Computed values

At the DFT (LDA) level, paramelaconite (Cu4O3) shows a ΔE_f of -0.65 eV per atom.
Experimentally, PbBr2 (Pnma) has a band gap of 4.23 eV (from exciton spectrum). At the G0W0 from HSE06 level, orthorhombic PbBr2 (lattice parameters and atomic positions from r2SCAN+rVV10) shows a calculated VBM–CBM gap of 4.88 eV.
In experiments on IrBaO3 (Pm-3m), a = 4.101 Å (diffraction). At the vdW-DF3-opt2 level, IrBaO3 (space group Pm-3m) shows an a-axis length of 4.028 Å.
Experimentally, Pt2Gd (Fd-3m) has a formation enthalpy of -299.9 kJ/mol (powder, direct synthesis calorimetry). At the LAK level, cubic Laves phase Pt2Gd shows a ΔE_f of -1.07 eV per atom.
When CoAs3 (Im-3) is measured, the volume is 17.26 Å³/atom (diffraction). At the B3LYP level, skutterudite CoAs3 shows a volume of 18.0 Å³/atom.
In experiments on CoP2 (P21/c), the band gap is 0.34 eV (powder, temperature dependence of resistivity). According to r²SCAN0, CoP2 (space group P21/c) has a calculated minimum direct band gap of 1.18 eV.
According to DFT (PBE), C15 NbCo2 (space group Fd-3m) has a m_spin(Nb) of 0.00 Bohr magnetons and a m_spin(Co) of 0.00 Bohr magnetons.
Experiment gives Ge (Fd-3m) a zone-centre LO phonon of 37 meV, or 298 cm⁻¹ (300 K). According to OFR2, diamond-cubic Ge (space group Fd-3m) (remark: the same as without the splitting, since it has no polar mode) has a maximum phonon frequency at Γ with the non-analytical term correction of 295 cm⁻¹.
As measured, K (Im-3m) has a bulk modulus of 3.2 GPa (300 K). At the DFT (PBE) level, bcc K shows a bulk modulus of 4 GPa.
At the B3LYP level, Zn2Ca (space group Imma) shows an elastic modulus C33 of 70.3 GPa, an elastic modulus C44 of 18.9 GPa and an elastic modulus C66 of 13.3 GPa.
In experiments on K2HgC4N4 (Fd-3m), a = 12.76 Å (spinel). At the BEEF-vdW level, spinel-type K2HgC4N4 shows an a-axis length of 13.085 Å.
When CsH2PO4 (P21/m) is measured, the volume is 14.67 Å³/atom (diffraction). According to BEEF-vdW, paraelectric CsH2PO4 has a volume of 15.6 Å³/atom.
In experiments on ZrO2 (P42/nmc), the band gap is 5.8 eV (tetragonal). At the hybrid DFT (HSE06) level, ZrO2 (space group P42/nmc) shows a calculated VBM–CBM gap of 5.74 eV.
Experimentally, Co2ZnO4 (Fd-3m) has a band gap of 1.3 eV (film, x-ray photoemission and absorption with optical spectroscopy). At the vdW-DF-cx level, spinel Co2ZnO4 shows a calculated VBM–CBM gap of 0.78 eV.
Measurements on GaDy4SbS9 (Aea2) find a band gap of 2.58 eV (orthorhombic). At the G0W0 and the Bethe-Salpeter equation, for the lowest exciton, which may be dark or indirect level, GaDy4SbS9 (space group Aea2) (at the r²SCAN equilibrium geometry) (remark: 4f levels left out) shows a calculated E_g^opt of 3.19 eV.
At the BEEF-vdW level, spinel-type K2CdC4N4 shows a ΔE_f of -0.15 eV per atom.
In experiments on SnCsI3 (Pnma), the volume is 43.59 Å³/atom (300 K, diffraction). According to RPBE, SnCsI3 (space group Pnma) has a volume of 52.5 Å³/atom.
Experiment gives CsH (Fm-3m) a formation enthalpy of -54 kJ/mol (cubic, 298 K). According to optB86b-vdW, rock-salt CsH (space group Fm-3m) has a ΔE_f of -0.28 eV per atom.
Experimentally, TiSe2 (P-3m1) has a volume of 21.80 Å³/atom (diffraction). According to vdW-DF3-opt2, 1T-TiSe2 (space group P-3m1) has a volume of 21.2 Å³/atom.
According to B3LYP, InNaSe2 (space group R-3m) has a ΔE_f of -0.93 eV per atom.
Experiment gives BaSnS2 (P21/c) a volume of 28.57 Å³/atom (diffraction). According to vdW-DF2, BaSnS2 (space group P21/c) (remark: it relaxed far from the starting structure) has a volume of 33.0 Å³/atom.
Experimentally, KBr (Fm-3m) has a bulk modulus of 15.2 GPa. At the r²SCAN+rVV10 level, rock-salt KBr shows a bulk modulus of 18 GPa.
Measurements on PbS (Fm-3m) find a longitudinal speed of sound of 3450 m/s (300 K, ultrasonic pulse-echo), a transverse speed of sound of 2.049 km/s (295 K, Voigt-Reuss-Hill average of measured elastic constants) and a Debye temperature of 227 K (200 K, calorimetric). According to r²SCAN+rVV10, galena (PbS) has a compressional wave velocity v_p of 3.72 km/s, a transverse sound velocity of 2.09 km/s and a Θ_D of 225 K.
According to DFT (LDA), Cr2SiO4 (space group Fddd) (remark: it relaxed far from the starting structure) has a m_spin(Cr) of 1.24 Bohr magnetons.